DFT results

With DFT-r2SCAN, we obtain for monoclinic IrNiPd2Si4 (Pm, #6) a V/N of 14.0 Å³/atom.
With DFT-r2SCAN, we obtain for cubic perovskite BaNbO3 (Pm-3m) a V/N of 13.8 Å³/atom. In experiments on BaNbO3 (Pm-3m), the volume is 13.18 Å³/atom (diffraction).
Calculations on tetragonal Co3La2MnP4 (P-4m2, #115) (at the lattice parameters of La2MnIr3P4) with DFT (LDA) yield a density of states within about 0.2 eV of the Fermi energy of 0.769 states/eV per atom, a spin polarization near the Fermi level of 3.32 % and a highest spin magnetic moment among all atomic sites of 2.441 μB.
Calculations on cubic Na3P (Pm-3m, #221) with TASK yield a directionally averaged hole effective mass (harmonic mean) of 1.845 m_0.
With PBEsol+D3(BJ), we obtain for tetragonal Cd2GaLiS4 (I-4, #82) (biaxially strained by +3% in the (001) plane) a conduction-band effective mass of 0.20 m_0.
With TM, we obtain for rhombohedral Hf2O6SnZn (R3, #146) (remark: doubtful: it includes the strain energy of another functional's geometry) a formation energy of -2.57 eV/atom.
With SevenNet-0 (machine-learned potential), we obtain for tetragonal BeBiNa (P4/nmm, #129) a formation energy of 0.00 eV/atom.
With PET-OMat-S (machine-learned potential), we obtain for orthorhombic Ge3SeTe2 (Pmmn, #59) a formation energy of -0.12 eV/atom.
With DFT (LDA), we obtain for α-quartz O2Si a total-energy difference E − E_P41212 of -11.75 meV atom⁻¹.
Calculations on hexagonal CoHf3Sb2Zr3 (P-62m, #189) with mBEEF yield a density of states within about 0.2 eV of the Fermi energy of 0.748 states/eV per atom.
With MACE-MPA-0 (machine-learned potential), we obtain for orthorhombic CaIrPtSc (Amm2, #38) (remark: doubtful: it relaxed to a cell whose proportions differ from the given one's by over 8%) a formation energy of -0.67 eV/atom.
With optPBE-vdW, we obtain for cubic AlNiTi6 (Pm-3, #200) (biaxially strained by -1% in the (001) plane) a density of states within about 0.2 eV of the Fermi energy of 1.423 states/eV per atom, an energy relative to the unstrained structure of 2.267 meV atom⁻¹ and a ⟨σ∥⟩ (tension positive) of -2.066 GPa.